Computed values

hexagonal BiIrZr₆Sb in P-62m was studied in PET-OMat-S (machine-learned potential), where its V/N equals 22.4 Å³/atom.

Within HSE, MgLaNi2Sb2 in P-3m1 (on the lattice of MgLaNi2As2) is found to have a near-Fermi-level density of states (DOS, window half-width ≈ 0.2 eV) of 0.321 states/eV per atom.

rhombohedral ZnCd₃S₂Te₂ in R3m (+0.5% (0001) biaxial strain) was studied in HSE, where its calculated band gap equals 0.98 eV.

As measured, TaNiB2 (Pnma) has a = 6.041, b = 3.104, c = 8.171 Å (diffraction, on the paper's own axes). Within GGA-PBE, TaNiB2 in Pnma is found to have a lattice parameter a of 6.039 Å, a b of 3.116 Å and a lattice parameter c of 8.180 Å.

Within GGA-PBEsol, cubic Pt₅O₈ in F-43m is found to have a formation energy from the elements of -0.22 eV per atom.

tetragonal Pd₂PtLi in P4/mmm was studied in LDA, where its near-Fermi-level density of states (DOS, window half-width ≈ 0.2 eV) equals 0.807 states/eV per atom and its mean Fermi velocity ⟨vF⟩ equals 3.766 10⁵ m/s.

tetragonal CdRhSr₂N in P4/mmm was studied in MS0, where its formation energy from the elements equals -0.44 eV per atom.

In experiments on C16H8S3 (P212121), the volume is 11.37 Å³/atom (173 K, diffraction). orthorhombic C₁₆H₈S₃ in P2₁2₁2₁ was studied in rVV10 (remark: doubtful: the cell isn't fully relaxed), where its V/N equals 11.0 Å³/atom.

Within revTPSS, monoclinic Ag₃P₁₁ in Cm (under 1.5 GPa) is found to have a mh* (harmonic average over directions) of 0.325 mₑ.

triclinic C₁₀H₆Cl₂N₂S₂ in P-1 was studied in DD-r2SCANH, where its calculated minimum direct band gap equals 4.519 eV.

tetragonal AlV₃ in P4/mmm was studied in r²SCAN, where its near-Fermi-level density of states (DOS, window half-width ≈ 0.2 eV) equals 0.703 states/eV per atom, its mean Fermi velocity ⟨vF⟩ equals 2.918 10⁵ m/s, its isotropic shear modulus μ (Hill approximation) equals 77.92 GPa, its Young's modulus (Voigt–Reuss–Hill average) equals 202.6 GPa, its C11 equals 280.6 GPa and its C12 equals 117.3 GPa.

tetragonal SnNiAg₂S₄ in I-4 was studied in GGA-PBEsol, where its crystallographic density Dx equals 5.116 g cm⁻³, its mean NN distance equals 2.290 Å, its lattice parameter a equals 5.591 Å, its lattice parameter c equals 10.83 Å and its mean bond length between the Ni site and its 4 nearest neighbours equals 2.179 Å.